{"formula": "LT-PtTiGe", "case": "point defect Co_{Pt}, substitution level 1/8", "xc": "PET-OMat-S+D3(BJ) (machine-learned potential)", "substitution energy [eV]": 0.60}
{"formula": "Ti2SiGe", "sg": "P-6m2", "xc": "optB88-vdW", "DOS near EF (about ±0.4 eV) [states/eV per atom]": 0.540}
{"formula": "willemite-II Si3N4", "case": "point defect Si_{N} (q = 0), 28 atoms per supercell", "xc": "PBE0@PBE", "computed widest band gap in the vicinity of the Fermi level [eV]": 2.030, "computed energy gap between occupied and unoccupied states [eV]": 1.920, "total spin moment per cell [Bohr magnetons]": 1, "max. atomic spin moment ms [Bohr magnetons]": 0.233, "measured": "undoped Si3N4 (amorphous): band gap 5.0 eV (approximate value)"}
{"formula": "Si2SeS3", "sg": "C2", "xc": "PBEsol", "E_f [eV per atom]": -0.59}
{"formula": "GaB2As3", "sg": "Cmc2_1", "case": "(110) surface plane, 10.7 Å thick layer", "xc": "PBE+D4", "remark": "doubtful: it includes the strain energy of another functional's geometry", "surface energy γ [J m-2]": 1.13}
{"formula": "Zn4TeSe3", "sg": "P-43m", "case": "point defect V_{Zn} (q = 0), 32 atoms per supercell", "xc": "PBE", "remark": "doubtful: the moment doesn't fit the electron count, so bands are partly filled on this k-mesh", "total spin moment per cell [Bohr magnetons]": 0.886, "max. atomic spin moment ms [Bohr magnetons]": 0.184}
{"formula": "CSi3", "sg": "P3m1", "case": "point defect As_{Si} (next to 1 C), substitution level 1/27", "xc": "r²SCAN", "substitution energy [eV]": 0.89}
{"formula": "Zn3CdSe2Te2", "sg": "Pm", "case": "point defect Ga_{Zn} (site 3 of 3), substitution level 1/12", "xc": "PBEsol", "substitution energy [eV]": 1.03}
{"formula": "NbZr2CN2", "sg": "Imm2", "xc": "r²SCAN", "average volume per atom [Å^3/atom]": 11.9}
{"formula": "TaHfSe2Te2", "sg": "Pm", "case": "sheet, 2-layer", "xc": "PBE+D3(BJ)", "remark": "doubtful", "electron work function [eV]": 4.38}
{"formula": "SnKAs", "sg": "P6_3mc", "case": "(10-10) surface plane, 7.1 Å thick layer", "xc": "HSE06", "computed band gap [eV]": 0.78, "measured": "bulk SnKAs (P63mc): band gap 0.65 eV (powder, diffuse reflectance)"}
{"formula": "VTa2C3", "sg": "C2/c", "xc": "r²SCAN+rVV10", "computed band gap [eV]": 0.00}
{"formula": "Heusler Pd2LiGe", "case": "point defect Co_{Pd}, substitution level 1/16", "xc": "r²SCAN", "a-axis lattice constant [Å]": 6.007, "average nearest-neighbor distance at the 8-coordinate dopant site [Å]": 2.539, "volume change per atom [%]": -0.996}
{"formula": "MoW", "sg": "Imma", "xc": "CHGNet 0.3.0 (machine-learned potential)", "average volume per atom [Å^3/atom]": 16.1}
{"formula": "MoP4", "sg": "C2/c", "case": "(001) surface plane, 10.8 Å thick layer", "xc": "PBE", "electron work function [eV]": 4.83}
{"formula": "WMn2Sn", "sg": "Fm-3m", "xc": "PBE", "average volume per atom [Å^3/atom]": 14.1, "measured": "volume 15.75 Å³/atom (diffraction)"}